r2SCAN run on YMgPb [P4/nmm] finished: magnetic moment per atom = 0.28 μB per atom
r2SCAN run on FeGeSe2 [Aem2, No. 39] finished: magnetic moment per atom = 0.00 μB per atom
r2SCAN run on Sn3Ni4P9 [R3, No. 146] finished: spin polarization of the current (negative for minority spin) = 0.0 %, smallest principal value of the plasma frequency tensor = 1.48 eV, maximum plasma frequency over all directions = 1.83 eV, resistivity × mean free path (ρλ) = 41.2 10⁻¹⁶ Ω m², resistivity × electron MFP, best axis = 31.4 10⁻¹⁶ Ω m², ρ × λ (worst-case axis) = 48.9 10⁻¹⁶ Ω m²
r²SCAN+rVV10 run on CdCl2-type cadmium bromide finished: hole effective mass in the heaviest direction = 1.893 m_0, separation ΔE between the top valence band and the next lower band at the hole band edge = 0.81 eV, mean valence-band hole mass parallel to the layers = 1.89 m_0
r²SCAN+rVV10 run on MoTaTe4 [Pmn2_1, No. 31] finished: magnetic moment per atom = 0.00 μB per atom
Boltzmann equation in PET-OMat, on a structure that the potential relaxed and DFT didn't run on CuMgSmAs2 [P3m1, No. 156], temperature: 300 finished: average lattice thermal conductivity at room temperature from the Boltzmann transport equation with a machine-learned potential = 2.60 W/m-K, κL along the highest-κL direction (BTE, MLIP, 300 K) = 3.43 W/m-K, lowest principal lattice thermal conductivity (LTC) at room temperature from a phonon BTE calculation with a machine learning potential (MLP) = 0.96 W/m-K, ratio of maximum to minimum directional lattice thermal conductivity at room temperature from the Boltzmann transport equation with a machine learning interatomic potential = 3.59, average lattice thermal conductivity without isotope scattering at room temperature from the Boltzmann transport equation with a machine-learned interatomic potential = 2.64 W/m-K, average fractional linewidth Γ/ω at room temperature from the phonon BTE with an ML potential = 2.4 %
r2SCAN run on lanthanum scandate [R3c, No. 161] finished: average volume per atom = 13.3 Å³ per atom [measured: LaScO3 (Pnma): volume = 13.31 Å³/atom (diffraction)]
PBEsol run on Y2SiBr [P6_3/mmc, No. 194] finished: electrical resistivity due to phonon scattering at room temperature along the least resistive direction = 25.38 micro-ohm cm, ratio of the resistivity along the least conductive direction to that along the most conductive = 9.47, Ziman resistivity ρe-ph at T = 77 K = 6.37 micro-ohm cm, phonon-limited (1/ρ)(dρ/dT) at room temperature = 0.36 % per K, Drude relaxation time at room temperature = 11.3 fs, ħω_p (PBEsol) = 3.45 eV
r2SCAN run on orthorhombic tin selenide [Pnma, No. 62] finished: conduction-band density of states effective mass = 0.44 m_0, electron effective mass in the lightest direction = 0.16 m_0, effective electron mass mn* in the direction of largest mass = 0.23 m_0, energy separation to the next conduction band at the CBM = 0.78 eV, valence-band DOS effective mass = 0.58 m_0, hole effective mass in the lightest direction = 0.20 m_0 [measured: hole mass = 0.35 m_e (photoemission)]
r²SCAN+D4 run on quartz-type aluminum arsenate finished: magnetic moment per atom = 0.00 μB per atom
r2SCAN run on zinc phosphorus triselenide [C2/m, No. 12] finished: effective mass of electrons = 0.24 m_0
a model fitted to full electron-phonon transport (PBEsol, on bands fitted to HSE06's) run on CaSn(BO3)2 [R-3], carriers: electrons finished: optimal orientation-averaged n-type S²σ from a model fitted to full e-ph matrix elements = 2.5 μW/(cm K²)
PBEsol run on B2 AuLu [Pm-3m, No. 221], compare: structure finished: GGA-PBEsol atomic volume = 21.03 Å³ per atom, formation energy calculated with the PBEsol functional = -0.865 eV per atom [measured: volume = 21.35 Å³/atom (diffraction)]
r2SCAN run on CaNiC2 [P4/mmm] finished: magnetic moment per atom = 0.00 μB per atom
r2SCAN run on ordered Na0.5Li0.5BaF3 [Fm-3m, No. 225] finished: density ρ = 5.12 g cm⁻³, decomposition energy (negative if stable) = 44 meV per atom, E_coh = 4.90 eV per atom
r2SCAN run on Zn2ThC2 [P-3m1, No. 164] finished: shear modulus = 92.8 GPa, elastic modulus = 231 GPa